HfGe (space group P63/mmc), started as wurtzite; AM05; theoretical bandgap energy: 0.00 eV; vs measured: HfGe (Pnma): band gap 0 eV (metallic, no gap)
LiSrAs (space group P4/nmm); HISS+SOC; min. optical phonon freq. at Γ (imag. as negative): 92.79 cm-1
PbTe2 (space group I4/mcm), +4.5% shear strain between [110] and [001]; PBEsol; electronic density of states near the Fermi level (within about 0.2 eV): 0.172 states/eV per atom; strain energy Es: 4.777 meV/atom; shearing stress (τ): 1.052 GPa
Sr4SiGeO8 (space group F222), +2.25% shear strain between [100] and [001]; HSE06; min. optical phonon freq. at Γ (imag. as negative): 72.39 cm-1
NaBiSSe (space group R3m); PBEsol (remark: doubtful); harmonic mean of the directional hole effective masses: 0.723 m_e
NbAuLi (space group Cmme), at 12 GPa; HSE06; min. optical phonon freq. at Γ (imag. as negative): 55.94 cm-1
GaAl3AsSb3 (space group P3m1), -1.2% uniaxial strain along [0001]; r2SCAN+SOC; theoretical bandgap energy: 0.00 eV
Zr3TiSe8 (space group Cm); HSE06; average volume per atom: 22.7 Å³ per atom